{"compound": "BiSc₃S₆", "space_group": "P2₁/m, no. 11", "method": "r²SCAN+rVV10", "cell volume per atom [Å3/atom]": 20.8}
{"compound": "Ni", "space_group": "Fm-3m", "method": "r2SCAN", "cell volume per atom [Å3/atom]": 10.5, "measured": "volume = 10.94 Å³/atom (diffraction)"}
{"compound": "TiBiH", "space_group": "P4/nmm", "method": "r²SCAN+D4", "cell volume per atom [Å3/atom]": 17.0}
{"compound": "Ba(C₃H₂O₃N₃)₂·2H₂O", "space_group": "P1̄, no. 2", "method": "r²SCAN+rVV10", "cell volume per atom [Å3/atom]": 9.5}
{"compound": "PbCd₁₆Be₇O₂₄", "space_group": "P1, no. 1", "system": "spin-unpolarized", "method": "r²SCANh", "cell volume per atom [Å3/atom]": 12.6}
{"compound": "D022 VNi₃", "space_group": "I4/mmm, no. 139", "method": "r2SCAN", "cell volume per atom [Å3/atom]": 10.8, "measured": "volume = 11.14 Å³/atom (diffraction)"}
{"compound": "ScTi₁₅N₈", "space_group": "Imm2, no. 44", "method": "r2SCAN", "cell volume per atom [Å3/atom]": 12.4}
{"compound": "RbInTe", "space_group": "Cmcm, no. 63", "method": "HSE06+D3", "cell volume per atom [Å3/atom]": 36.7}
{"compound": "La2Sn2O7", "space_group": "Fd-3m", "method": "r²SCANh", "cell volume per atom [Å3/atom]": 13.9}
{"compound": "Cu₃Mn(BrO₃)₆", "space_group": "P1̄, no. 2", "method": "r2SCAN", "cell volume per atom [Å3/atom]": 14.1}
{"compound": "BaZn(SeO3)2", "space_group": "P21/c", "method": "r²SCAN+rVV10", "cell volume per atom [Å3/atom]": 15.9}
{"compound": "Sc₃Co₂In₄", "space_group": "P6̄, no. 174", "method": "r2SCAN", "cell volume per atom [Å3/atom]": 19.1}
{"compound": "SrGa₂Te₄", "space_group": "Cccm, no. 66", "method": "r²SCAN+rVV10", "cell volume per atom [Å3/atom]": 32.8, "measured": "volume = 32.54 Å³/atom (diffraction)"}
{"compound": "Bi₄GeSe₇", "space_group": "P3̄m1, no. 164", "method": "r²SCAN+rVV10", "cell volume per atom [Å3/atom]": 27.9}
{"compound": "ZrPdAl2", "space_group": "Cmcm", "method": "r2SCAN", "cell volume per atom [Å3/atom]": 17.0}
{"compound": "MnFeAl₂", "space_group": "P4/mmm, no. 123", "system": "spin-unpolarized", "method": "r2SCAN", "cell volume per atom [Å3/atom]": 11.8}
{"compound": "ZnGaPbBi₃", "space_group": "Imm2, no. 44", "method": "r²SCAN+rVV10", "cell volume per atom [Å3/atom]": 34.2}
{"compound": "Dy₂Zr₂N₃", "space_group": "C2/m, no. 12", "method": "r2SCAN", "cell volume per atom [Å3/atom]": 15.4}
{"compound": "Al(SO4)(OH)", "space_group": "C2/c", "method": "r2SCAN", "cell volume per atom [Å3/atom]": 9.6}
{"compound": "La₃CoZn", "space_group": "C2/m, no. 12", "method": "r2SCAN", "cell volume per atom [Å3/atom]": 26.7}
{"compound": "Zn₂InSbO₆", "space_group": "R3, no. 146", "method": "HSE06", "cell volume per atom [Å3/atom]": 11.3}
{"compound": "SbSiTe₃", "space_group": "P3̄1m, no. 162", "method": "HSE06", "cell volume per atom [Å3/atom]": 34.7}
{"compound": "ordered Cu₂Hg₀.₅Zn₀.₅SiS₄", "space_group": "P4̄2m, no. 111", "method": "r2SCAN", "cell volume per atom [Å3/atom]": 18.6}
{"compound": "Zr₂N", "space_group": "P4₂/mnm, no. 136", "method": "r2SCAN", "cell volume per atom [Å3/atom]": 16.1}